DFT results

| Crystal | Symmetry | Case | measured | Theory | Computed band-gap energy [eV] |
|---|---|---|---|---|---|
| PbInSeI | R3m | - | - | DFT-HSE06 | 0.77 |
| InGeS$_{3}$ | P-31m | - | - | DD-r2SCANH with spin-orbit coupling | 2.27 |
| Pd$_{6}$Au$_{2}$O$_{9}$ | P-1 | - | - | DFT-r2SCAN | 0.00 |
| Si$_{18}$BC$_{16}$N | Pm | - | - | DFT-HSE06 | 0.45 |
| Li$_{2}$O | I4$_{1}$/amd | - | Li2O (Fm-3m): band gap 8.0 eV | DD-r2SCANH | 6.31 |
| K$_{2}$HgZn$_{2}$GeTe$_{6}$ | C2/c | - | - | DFT-HSE06 | 1.25 |
| LaScO$_{3}$ | Imma | - | LaScO3 (Pnma): band gap 6.0 eV (onset of optical conductivity) | DFT-HSE06 | 5.57 |
| LaGdO$_{3}$ | Pna2$_{1}$ | - | - | DFT-HSE06 | 5.91 |
| KGaV$_{2}$O$_{7}$ | P2$_{1}$/c | - | - | r2SCAN+U | 3.06 |
| Cs$_{2}$PtTe$_{4}$Se$_{12}$ | P-4b2 | - | - | DFT-HSE06 | 1.16 |
| AlN | P63mc | start: HSE06 | AlN (hexagonal, P63mc): band gap 6.0 eV | GW (G0W0@HSE06) | 3.83 |
| SbF$_{3}$ | Pm-3m | - | SbF3 (Ama2): optical gap 4.3 eV (UV-vis-NIR absorption edge) | DFT-r2SCAN | 1.85 |
| HfRbCsO3 | C2/c | - | - | DD-r2SCANH with spin-orbit coupling | 6.55 |
| LiCr$_{2}$Te$_{4}$ | Fd-3m | - | - | DFT-r2SCAN | 0.00 |
| CsTlIn$_{2}$O$_{4}$ | I-4 | - | - | DD-r2SCANH with spin-orbit coupling | 4.14 |
| MgVO$_{2}$ | P4/mmm | - | - | r2SCAN+U | 1.77 |
| PtCrNbO$_{6}$ | P312 | - | - | DFT-r2SCAN | 1.05 |
| Zn$_{2}$Si$_{5}$O$_{12}$ | P2$_{1}$ | - | - | DFT-HSE06 | 5.76 |
| Nb6N7 | R-3 | - | - | DFT-PBEsol | 0.00 |
| Sn(TeO$_{3}$)$_{2}$ | P2$_{1}$/c | - | - | DFT-HSE06 | 4.86 |
| CsSr$_{2}$I$_{5}$ | Cmcm | - | - | DFT-HSE06 | 4.99 |
| Bi2ZnO6 | P42/mnm | - | optical gap 1.53 eV (diffuse reflectance) | DFT-HSE06 | 0.74 |
| Zn$_{2}$AlAsSe$_{2}$ | Cmc2$_{1}$ | - | - | an optimally tuned hybrid with spin-orbit coupling | 3.01 |
| Bi$_{2}$O$_{3}$ | R-3c | - | Bi2O3 (α): band gap 2.85 eV (indirect) | DD-r2SCANH with spin-orbit coupling | 3.44 |
| WMo$_{3}$S$_{8}$ | P6$_{3}$/mmc | - | - | HSE06+D3 | 1.33 |
| CaSn$_{4}$Se$_{5}$ | I4/m | - | - | DFT-HSE06 | 0.57 |
| Pb$_{4}$HfTi$_{3}$O$_{12}$ | R-3m | - | - | DFT-HSE06 | 0.00 |
| CaAlO(BO3) | P63 | - | - | DFT-HSE06 | 6.05 |
| Ca4GeSe5 | I4 | - | - | DFT-HSE06 | 2.79 |
| YGeAsO$_{6}$ | P-31c | - | - | DD-r2SCANH with spin-orbit coupling | 7.44 |
| Tl$_{4}$HfTiO$_{6}$ | Amm2 | - | - | DFT-HSE06 | 2.32 |
| MgS | P6$_{3}$/mmc | - | - | DD-r2SCANH | 5.07 |